Simulation summary

| formula | space group | case | experiment | method | remark | result |
|---|---|---|---|---|---|---|
| PtSi | Pmmn | on the lattice of NiSi | - | GGA-PBE | - | density of states at the Fermi level 0.079 states/eV per atom |
| ZnSnSSe | - | isolated sheet, uniaxial strain εyy = +1%, y in-plane and ⊥ shortest lattice vector | - | GGA-PBEsol | - | calculated band gap 0.20 eV |
| Co4Hf4Ge7 | I4/mmm | -0.5% biaxial strain in the (001) plane | - | GGA-PBE | - | strain normal to the (001) plane 0.269 % |
| MgZnO2 (magnesium zinc oxide) | P3m1 | - | - | PBE+D3(BJ) | - | volume 12.0 Å³ per atom |
| hexagonal cadmium telluride | - | -1% axial strain in the [0001] direction | - | GGA-PBE | - | energy relative to the unstrained cell 0.658 meV/atom; uniaxial stress, positive in tension -0.499 GPa |
| potassium hexachlorotantalate(IV) (K2TaCl6) | Fm-3m | - | a = 9.979 Å (cubic K2PtCl6-type, 300 K, powder XRD); K2TaCl6 (phase not stated): density 3.017 g/cm³ | GGA-PBEsol | - | density 3.386 g/cm³; mean distance to the nearest neighbour 2.626 Å; lattice constant a 9.746 Å; mean distance from the Ta site to its 6 nearest neighbours 2.391 Å |
| zinc-blende aluminum phosphide | F-43m | -1.2% equibiaxial strain in (110) | unstrained AlP (zincblende, F-43m): zone-centre TO phonon 54.5 meV | GFN1-xTB (tight binding) | without LO-TO splitting | top optical phonon 385 cm⁻¹ |
| Ti-Ru-In compound TiRu2In | P4/mmm | - | - | PET-MAD-S 1.6 (machine-learned potential) | - | lowest optical phonon at the zone centre (negative if imaginary) 120.8 cm⁻¹ |
| Pb3HfNb2O9 (lead hafnium niobium oxide) | Cmmm | -1% equibiaxial strain in (100) | - | WC | - | density of states within about 0.4 eV of the Fermi level 0.289 states/eV per atom; energy relative to the unstrained cell 2.109 meV/atom; mean in-plane stress, positive in tension -2.449 GPa |
| Ag-Au-Pd compound AgAu4Pd | P-6m2 | at 9 GPa | - | GGA-PBEsol | - | calculated band gap 0.00 eV |
| Co-Ni-Al compound CoNiAl2 | P2/m | -1.5% equibiaxial strain in (010) | - | MACE-MPA-0 (machine-learned potential) | - | volume 12.1 Å³ per atom |
| SiO2 | I41/amd | at 4 GPa | SiO2 (P42/mnm) at ambient pressure: optical gap 8.75 eV (single crystal, 290 K, optical absorption threshold) | GGA-PBE | - | calculated smallest direct gap 7.126 eV |
| tantalum tetratelluride (TaTe4) | P4/mcc | - | - | MACE-MPA-0 (machine-learned potential) | - | shear modulus (Hill average) 24.34 GPa; Young's modulus (Hill average) 60.33 GPa; elastic constant C11 84.14 GPa; elastic constant C12 29.80 GPa; elastic constant C13 14.24 GPa; elastic constant C33 67.84 GPa |
| Cu2ZnTiS4 (copper zinc titanium sulfide) | I-42m | - | - | GGA-PBEsol | - | density 4.170 g/cm³; mean distance to the nearest neighbour 2.274 Å; lattice constant a 5.315 Å; lattice constant c 10.39 Å; mean distance from the Ti site to its 4 nearest neighbours 2.286 Å |
| InAl3P2As2 | Pmm2 | +1.6% uniaxial strain along [100] | - | r²SCAN | - | hole mass (harmonic mean over directions) 0.286 m_e; energy relative to the unstrained cell 2.071 meV/atom; uniaxial stress, positive in tension 1.807 GPa |
| Na3Hg | I4/mmm | - | - | GGA-PBEsol | - | volume 27.4 Å³ per atom |
| Fe-Cu-Ni compound Fe2CuNi5 | Pmmm | +1% equibiaxial strain in (001) | - | RPBE | - | calculated band gap 0.00 eV |
| Fe-Co-Pt-Ni compound FeCoPtNi | Pmmm | at 6 GPa | - | EAM (force field) | - | volume 11.4 Å³ per atom |
| ZrTiN2 (zirconium titanium nitride) | P4/mmm | at 6 GPa | - | GGA-PBE | - | density of states within about 0.2 eV of the Fermi level 0.419 states/eV per atom; mean Fermi velocity 7.217 10⁵ m/s |
| VNb2TaO8 (vanadium niobium tantalum oxide) | Cmm2 | - | - | r²SCAN | - | volume 11.6 Å³ per atom |
| Cd3ZnTe4 (cadmium zinc telluride) | Cm | -3% equibiaxial strain in (001) | - | PET-OMAD-S (machine-learned potential) | - | energy relative to the unstrained cell 10.92 meV/atom; mean in-plane stress, positive in tension -1.817 GPa |
| SnSi5 | P3m1 | - | - | r²SCAN | - | bulk modulus 83 GPa |
| wurtzite gallium nitride | - | - | band gap 3.4 eV (bulk) | B3LYP | - | calculated smallest direct gap 3.642 eV |
| ReSSe | P-6m2 | - | - | GGA-PBE | - | density of states within about 0.2 eV of the Fermi level 0.867 states/eV per atom |
| Sn3Ge3Si6N16 | P1 | -0.75% equibiaxial strain in (010) | - | r²SCAN | - | volume 12.2 Å³ per atom |
| CrVSe4 (chromium vanadium selenide) | Imma | - | - | MACE-MPA-0 (machine-learned potential) | - | volume 21.3 Å³ per atom |
| WZ gallium arsenide | - | - | GaAs (cubic, F-43m): band gap 1.42 eV (direct) | HSE06@PBE | - | calculated smallest direct gap 1.228 eV |
| TlCu7O4 (thallium copper oxide) | P2/m | - | - | r2SCAN+rVV10 | - | calculated smallest direct gap 0.712 eV |
| Mn3PtRu2Sb3 (manganese platinum ruthenium antimonide) | P3m1 | - | - | LDA | - | net moment 0.96 μB per atom |
| Zr-Au-In compound Zr2Au3In3 | Amm2 | - | - | GGA-PBEsol | - | energy of formation -0.37 eV per atom |
| PtCr2Se2Te4 | P3m1 | (0001) plane strained biaxially by +3%, remaining dimensions unchanged | - | rev-vdW-DF2 | - | density of states within about 0.2 eV of the Fermi level 0.465 states/eV per atom; spin polarisation near the Fermi level 38.57 %; largest spin moment on one atom 2.894 μB; energy relative to the unstrained cell 17.11 meV/atom; mean in-plane stress, positive in tension 3.625 GPa |
| Bi2Cd2S4IBr | Cm | +1.2% equibiaxial strain in (001) | - | r²SCAN | - | calculated band gap 2.03 eV |